Simulation summary

Crystal & Space group & System & Theory & Remark & Result & lab value \\
\hline
chalcopyrite CuAlS$_{2}$ & - & O incorporated on the S sublattice (OS), 1 in every 16 substituted & HSE12s & - & calculated widest gap near the Fermi level 3.190 eV; calculated gap between filled and empty levels 3.190 eV & undoped CuAlS2 (I-42d): band gap = 3.49 eV (300 K, optical) \\
In2Al2NP3 & Pmm2 & neutral N-on-P antisite (site 1 of 2), 32-atom cell, from the pure elements & DFT-PBEsol & - & defect formation energy 0.00 eV & - \\
La$_{2}$Rh$_{2}$Bi(100) slab & P4/mbm, #127 & thickness t = 3.8 Å & PBEsol+DMFT & - & largest lasting moment of a d shell in the paramagnet 0.052 μB; largest instantaneous moment of a d shell 1.188 μB; mass enhancement of the quasiparticles 1.066 & - \\
Cd3HgSe2Te2 & Cmm2 & S substituting for Te, 1 in 8 & HSEsol & - & calculated widest gap near the Fermi level 0.876 eV; calculated gap between filled and empty levels 0.876 eV & - \\
Ni3InAl2 & P4/mmm & - & DFT (LDA) & - & density of states within about 0.2 eV of the Fermi level 0.371 states/eV per atom & - \\
SrH$_{4}$N$_{2}$(110) slab & I4$_{1}$/amd, #141 & thickness t = 7.7 Å & SevenNet-0 (machine-learned potential) & - & surface energy 0.23 J/m² & - \\
Sc4RhPd2Ga & R-3m & (10-10) surface, 5.3 Å film & HISS & - & density of states within about 0.2 eV of the Fermi level 0.478 states/eV per atom & - \\
MnPt$_{2}$Ni$_{9}$ & - & slab model of the (0001) surface, roughly 12 Å in thickness, a {111} face of the cubic parent, outermost nickel substituted with iron & DFT-HSE06 & - & calculated band gap 0.00 eV & - \\
ordered Sn$_{0.2}$Ge$_{0.8}$Se$_{0.8}$Te$_{0.2}$ & R3m, #160 & - & DFT-HSE06 & - & lattice constant a 4.031 Å; lattice constant c 53.44 Å; density 5.647 g/cm³; mean distance to the nearest neighbour 2.714 Å; shortest distance between two atoms 2.664 Å & - \\
Fe$_{3}$Pt$_{2}$Ni & C2/m, #12 & - & DFT-PBEsol & - & bulk modulus 225 GPa & - \\
LaNiSb(11$\bar{2}$0) slab & P6$_{3}$/mmc, #194 & thickness t = 4.4 Å & DFT-HSE06 & - & calculated smallest direct gap 0.727 eV & - \\
ordered InP$_{0.5}$As$_{0.5}$ & Cm, #8 & - & DFT-HSE06 & - & energy of formation -0.34 eV per atom & - \\
HfTi$_{2}$AlN & Cmcm, #63 & - & DFT-r2SCAN & - & calculated band gap 0.00 eV & - \\
InSnBi & I4mm & (100) surface, 3.6 Å film & DFT-PBEsol & - & work function 4.01 eV & - \\
CuIn$_{4}$MnSe$_{8}$ & R3m, #160 & neutral native In interstitial (In$_{\mathrm{i}}$), supercell of 28 atoms & PBEsol+DMFT & - & largest lasting moment of a d shell in the paramagnet 4.360 μB; largest instantaneous moment of a d shell 4.418 μB & - \\
Fe$_{3}$Co$_{3}$NiPt & C2/m, #12 & - & DFT-HSE06 & doubtful: it relaxed to a cell whose proportions differ from the given one's by over 8% & volume 12.7 Å³ per atom & - \\
chalcopyrite ZnSiP$_{2}$ & I$\bar{4}$2d, #122 & Hf incorporated on the Zn sublattice (HfZn), 1 in every 8 substituted & PBEsol+SOC & - & calculated widest gap near the Fermi level 0.980 eV; calculated gap between filled and empty levels 0.000 eV & ZnSiP2 (chalcopyrite, I-42d): band gap = 2.1 eV (earlier experiments on single crystals) \\
ordered Mg$_{0.5}$Cd$_{0.5}$Se$_{0.75}$Te$_{0.25}$ & R3m, #160 & - & BEEF-vdW & - & mean electron mass 0.13 electron masses & - \\
Hf6PtGe2 & P31m & Ag substituting for Pt, 1 in 6 & DFT-r2SCAN & - & substitution energy 2.89 eV & - \\
Sc$_{5}$BiTe$_{4}$(010) slab & Immm, #71 & thickness t = 11.7 Å & DFT-r2SCAN & - & surface energy 0.31 J/m² & - \\
Mo$_{3}$Cu & Pm$\bar{3}$n, #223 & - & AM05 & - & volume 14.4 Å³ per atom & - \\
Cd$_{2}$HgC$_{3}$N$_{6}$ & C2/m, #12 & - & DFT-PBEsol & - & static permittivity 14.5 & - \\
InGa3As3Bi & Cm & - & r²SCAN-L & - & calculated band gap 0.00 eV & - \\
Sc$_{6}$ReO$_{12}$ & R$\bar{3}$, #148 & - & HISS & - & largest spin moment on one atom 0.570 μB & - \\
Ti$_{3}$Fe$_{5}$RuSiGe$_{2}$ & Cm, #8 & - & PET-OMat-S+D3(BJ) (machine-learned potential) & - & bulk modulus 231 GPa & - \\
Cd$_{2}$Zn$_{5}$S$_{7}$ & R3m, #160 & neutral Cd vacancy (VCd) (site 1 of 2), relative to the pure elements, supercell of 42 atoms & optPBE-vdW & doubtful: it includes the strain energy of another functional's geometry & defect formation energy 2.99 eV & - \\
ordered LiIn$_{0.5}$Al$_{0.5}$Se$_{2}$ & I$\bar{4}$2m, #121 & neutral Li vacancy (VLi), supercell of 40 atoms & r²SCAN+rVV10 & - & net spin moment of the cell 1 μB; largest spin moment on one atom 0.119 μB & - \\
NbPd6Zn & P4/mmm & - & PET-MAD-S 1.6 (machine-learned potential) & - & volume 14.9 Å³ per atom & - \\
Fe$_{6}$CoPt$_{2}$Ni(110) slab & P4mm, #99 & thickness t = 7.7 Å & DFT-PBEsol & - & surface energy 2.58 J/m² & - \\
Co$_{7}$Ga$_{3}$(010) slab & C2/m, #12 & thickness t = 8.1 Å & DFT-PBEsol & - & work function 4.92 eV & - \\
NaSrAs & F$\bar{4}$3m, #216 & neutral Na vacancy (VNa), supercell of 24 atoms & DFT-r2SCAN & - & net spin moment of the cell 1 μB; largest spin moment on one atom 0.158 μB & - \\
PdAu$_{6}$Cu & P4/mmm, #123 & neutral Cu antisite on the Pd site (CuPd), relative to the pure elements, supercell of 32 atoms & SevenNet-0 (machine-learned potential) & - & defect formation energy 0.25 eV & - \\